Q: What does r2SCAN+rVV10 give for monoclinic Ti2Ni4P3 (titanium nickel phosphide) (Pm)?
A: The volume is 11.8 Å³ per atom.

Q: What does r2SCAN+U give for orthorhombic YNi2F7 (yttrium nickel fluoride) (Pnma)?
A: The volume is 11.8 Å³ per atom.

Q: What does r2SCAN+rVV10 give for monoclinic BaLaNbO5 (barium lanthanum niobium oxide) (P21/c)?
A: The volume is 14.2 Å³ per atom.

Task: estimate the r2SCAN+rVV10 result for triclinic Co2NbMoS6 (cobalt niobium molybdenum sulfide) (P1).
Answer: volume 16.3 Å³ per atom

Task: estimate the r2SCAN+rVV10 result for Co3TiS5 (C2/m).
Answer: volume 15.3 Å³ per atom

Task: estimate the r2SCAN+rVV10 result for monoclinic Ru2AgP3 (ruthenium silver phosphide) (Pm).
Answer: volume 14.7 Å³ per atom

Task: estimate the r2SCAN+rVV10 result for tetragonal CuAg2PO4 (P4/nmm).
Answer: volume 13.7 Å³ per atom

Task: estimate the r2SCAN+rVV10 result for orthorhombic SnPb3AuKRbCs (Pmn21).
Answer: volume 39.0 Å³ per atom

Task: estimate the r²SCAN result for cubic K2GeH6 (Fm-3m).
Answer: volume 13.5 Å³ per atom

Q: What does r²SCAN give for AcCoO3 (R-3c)?
A: The volume is 11.9 Å³ per atom.

Q: What does r²SCAN give for monoclinic Al2Ge (aluminum germanide) (P21/m)?
A: The volume is 19.1 Å³ per atom.

Task: estimate the r2SCAN+rVV10 result for monoclinic NbNF2 (P21/c).
Answer: volume 12.6 Å³ per atom

Task: estimate the r²SCAN result for BC3N (R3m).
Answer: volume 9.2 Å³ per atom

Q: What does r²SCAN give for tetragonal Cr5Mn4FeH10 (chromium manganese iron hydride) (P4/m)?
A: The volume is 7.0 Å³ per atom.

Task: estimate the r2SCAN+U result for Cu4VO4 (Pban).
Answer: volume 10.8 Å³ per atom

Task: estimate the HSE06 result for CdZn3Si4As8 (P1).
Answer: volume 22.2 Å³ per atom

Experimentally, Al2O3 (R-3c) has a volume of 8.47 Å³/atom (diffraction).
Task: estimate the r²SCAN result for monoclinic Al2O3 (aluminum oxide) (C2/c).
Answer: volume 8.5 Å³ per atom

Task: estimate the r²SCAN result for monoclinic Ti2NaGe2NOF18 (P21).
Answer: volume 13.6 Å³ per atom

Task: estimate the r²SCAN result for trigonal Sn2AlMn12Nb3Ti6 (P-3m1).
Answer: volume 15.6 Å³ per atom

Task: estimate the r²SCAN result for orthorhombic intermetallic Mn2Co3Ga3 (Fmmm).
Answer: volume 12.8 Å³ per atom

Q: What does r²SCAN give for orthorhombic Ba2ScInSe5 (barium scandium indium selenide) (Cmc21)?
A: The volume is 29.4 Å³ per atom.

Task: estimate the r²SCAN result for Ti2TaN2 (P-1).
Answer: volume 11.5 Å³ per atom

Q: What does r2SCAN+rVV10 give for Ir2SiO7 (P1)?
A: The volume is 11.2 Å³ per atom.

Q: What does r2SCAN+rVV10 give for orthorhombic BiIr2O7 (bismuth iridium oxide) (Imm2)?
A: The volume is 13.0 Å³ per atom.

Task: estimate the r2SCAN+U result for cubic Ni2AlO4 (nickel aluminum oxide) (Fd-3m).
Answer: volume 9.6 Å³ per atom

Q: What does r2SCAN+rVV10 give for ZrNbMoS5 (P1)?
A: The volume is 18.8 Å³ per atom.

Task: estimate the r²SCAN result for orthorhombic intermetallic ScRuSn2 (Cmce).
Answer: volume 20.3 Å³ per atom

Q: What does r²SCAN give for hexagonal intermetallic Nb2V5 (P6/mmm)?
A: The volume is 15.0 Å³ per atom.

Task: estimate the r²SCAN result for monoclinic GaRuNbO6 (gallium ruthenium niobium oxide) (P21/c) (no spin).
Answer: volume 10.8 Å³ per atom

When SnGeS3 (P21/c) is measured, the volume is 24.47 Å³/atom (diffraction).
Task: estimate the rev-vdW-DF2 result for monoclinic SnGeS3 (P21/m).
Answer: volume 24.0 Å³ per atom

Task: estimate the r2SCAN+rVV10 result for NbPd3Te3 (Pmmn).
Answer: volume 22.1 Å³ per atom

Q: What does r²SCAN give for trigonal Hf2Ag3B3 (hafnium silver boride) (P-3m1)?
A: The volume is 13.8 Å³ per atom.